Simulation summary

At the PBEsol level, Al4InSb5 (R3m, rhombohedral) shows an enthalpy of formation of -0.09 eV/atom.
At the PBE level, TiHfBN (R3m, rhombohedral) (+1% biaxial strain in (0001), no Poisson relaxation) shows a density of states within about 0.2 eV of the Fermi energy of 0.228 states/eV per atom, an average vF of 4.131 10⁵ m/s, a strain-induced change in total energy of 3.567 meV/atom and an avg. in-plane stress (+ = tension) of 4.911 GPa.
At the PBEsol level, ZrGeSiO6 (P2, monoclinic) shows an effective mass of electrons of 0.84 m₀.
According to LDA, Co6MoW (P-6m2, hexagonal) (biaxially strained by -0.5% in the (0001) plane) has a net magnetic moment μ of 0.10 μB per atom.
According to GFN1-xTB (tight binding), HfSi3C4 (P3m1) has a second-order elastic constant C33 of 319.7 GPa, a second-order elastic constant C44 of 6.80 GPa and a polycrystalline Poisson's ratio ν (Hill average) of 0.381.
According to B3LYP, MoWS4 (P-6m2, hexagonal) has a calculated direct gap Eg,dir of 2.464 eV. Measurements on MoWS4 (alloy, P63/mmc) find a smallest direct gap of 1.85 eV (photoluminescence).
At the HSE06@PBE level, GaAlAsSb (Pmm2) shows a calculated direct gap Eg,dir of 0.935 eV.
According to PBE, MoW2ZrN4 (P2/m, monoclinic) (-3% biaxial strain in (001), no Poisson relaxation) has a density of states within about 0.2 eV of the Fermi energy of 0.388 states/eV per atom.
At the WC level, Ga (Cmce) shows a density of states within about 0.2 eV of the Fermi energy of 0.219 states/eV per atom and an average vF of 7.864 10⁵ m/s.
According to LAK, Hf4Co4Si7 (I4/mmm, tetragonal) (+2% uniaxial deformation along [001], cell otherwise fixed) has a density of states within about 0.4 eV of the Fermi energy of 0.404 states/eV per atom.
According to PBE, TaSiGe2 (R3m, rhombohedral) has a density of states within about 0.2 eV of the Fermi energy of 0.653 states/eV per atom and an average vF of 2.875 10⁵ m/s.
According to vdW-DF, Tl2TeI6 (Fm-3m, cubic) (remark: doubtful) has a harmonic average of the effective mass of holes over crystal directions of 0.872 m₀.
At the rSCAN level, MoNb7N8 (P2/m) shows a calculated Eg of 0.00 eV.
According to PBEsol, TlSbHf2O6 (Amm2, orthorhombic) has a volumetric mass density of 9.273 g/cm³, a mean nearest-neighbour distance of 2.093 Å, a unit-cell parameter a of 8.182 Å, a lattice constant b of 5.755 Å, a lattice parameter c of 5.926 Å and an avg. NN distance at the Hf site (4 neighbors) of 2.038 Å.
According to r2SCAN, CsCl-type AlIr (at p = 3 GPa) has a V/N of 13.3 Å³ per atom.
At the GFN1-xTB (tight binding) level, corundum-type Ti2O3 (biaxially strained by -1% in the (10-10) plane) shows a calculated Eg of 0.00 eV. In the lab, unstrained Ti2O3 (corundum, R-3c) shows a band gap of 0.2 eV (298 K).